Calculated properties

According to r2SCAN+D3(BJ), TaWN₂ [Cmc2₁] has a V/N of 10.4 Å³ per atom.
According to r²SCAN, a (112̄0) slab of SrGaSiH [P3m1] (d_slab = 8.3 Å) (remark: doubtful) has a minimum atomic pair distance r_min of 1.624 Å.
At the HSEsol level, Pb₄GeSe₅ [I4] shows a calculated direct gap E_g,dir of 0.921 eV. Experiment gives Pb4GeSe5 (alloy, Fm-3m) a band gap of 0.35 eV (300 K).
According to HSE, RhIr₂Te₆ [C2/m] has a calculated electronic band gap of 0.00 eV.
At the r²SCAN level, a neutral H monovacancy (V_H) in BeAcGeH [P3m1] (36-atom host supercell) shows a cell spin magnetic moment of 1 μ_B and a maximum site-projected spin moment of 0.064 μ_B.
At the HISS level, BaZn₂InSn [P4/nmm] shows an average DOS within approximately ±0.2 eV of the Fermi level of 0.275 states/eV per atom.
According to HSE, substitutional N on the C site (N_C) (next to 3 Si and 1 W) in WSi₅C₆ [P2] (1 in every 12 substituted) has a substitution energy E_sub of -0.51 eV.
According to r²SCAN, BaMg5Ga2 [Immm] has a V/N of 25.0 Å³ per atom.
At the GGA-PBEsol level, substitutional Si on the Ge site (Si_Ge) (9-fold site) in Sc₃Ni₄Ge₄ [Immm] (1 in every 12 substituted) shows a substitution energy E_sub of -0.10 eV.
At the GGA-PBEsol level, a neutral P vacancy (next to 3 Cu) in Sr2NiCuP2 [P-6m2] (24-atom cell) (remark: doubtful) shows an average DOS within approximately ±0.4 eV of the Fermi level of 0.415 states/eV per atom.
At the GGA-PBEsol level, substitutional Se on the S site (Se_S) (site 6 of 8) in ordered Mg₀.₃₇₅Cd₀.₂₅Zn₀.₃₇₅S [Pm] (1 in every 16 substituted) shows a calculated largest E_g near the Fermi energy of 1.764 eV and a calculated HOMO-LUMO gap of 1.764 eV.
At the GGA-PBEsol level, the (110) surface of Mg3HfAu4 [P4/mmm] (4.6 Å film) shows a γ_surf of 1.14 J/m2.
According to HSE12s, TiV₇O₁₆ [P1] (remark: doubtful) has a direction-averaged hole mass m_h (harmonic mean) of 3.130 mₑ.
According to optB88-vdW, a (100) slab of TiNb₃C₂N₂ [I4/mmm] (d_slab = 10.9 Å) has a calculated electronic band gap of 0.00 eV.
At the HSE level, substitutional Ga on the Au site (Ga_Au) in AuAl [Pnma] (Ga doping level: 6.25%) (remark: doubtful: the cells may differ in a second way, such as a distortion that only some of them made, so their differences needn't come from the stated change) shows an average DOS within approximately ±0.4 eV of the Fermi level of 0.180 states/eV per atom.
At the HSE level, substitutional Ta on the Pt site (Ta_Pt) in B20 PtAl (1 in every 32 substituted) shows a substitution energy E_sub of 3.76 eV.